First-principles data

## FeNiPd3Au (Pmmm, No. 47), 1/1 superlattice
DFT-PBEsol results
density ρ: 12.55 g cm⁻³
mean nearest-neighbor separation: 2.613 Å
unit cell dimension a: 3.791 Å
lattice constant b: 3.833 Å
c: 11.49 Å
mean Fe–neighbor distance (12 nearest neighbors): 2.686 Å

## HfPtCo2Ni2 (Imm2, No. 44), 1/1 superlattice
DFT-PBEsol results
density ρ: 13.57 g cm⁻³
mean nearest-neighbor separation: 2.470 Å
unit cell dimension a: 4.642 Å
lattice constant b: 4.758 Å
c: 6.745 Å
mean Ni–neighbor distance (6 nearest neighbors): 2.371 Å

## zircon-type GdAsO4
DFT-PBEsol results
density ρ: 6.092 g cm⁻³
mean nearest-neighbor separation: 1.803 Å
unit cell dimension a: 7.138 Å
c: 6.338 Å
mean As–neighbor distance (4 nearest neighbors): 1.699 Å
measured: a = 7.14, c = 6.34 Å (diffraction)

## NbVReMoB4 (Cm, No. 8), 1/1 superlattice
DFT-r2SCAN results
density ρ: 9.603 g cm⁻³
mean nearest-neighbor separation: 2.053 Å
unit cell dimension a: 8.409 Å
lattice constant b: 3.150 Å
c: 6.126 Å
lattice parameter β (conventional cell): 90.05 °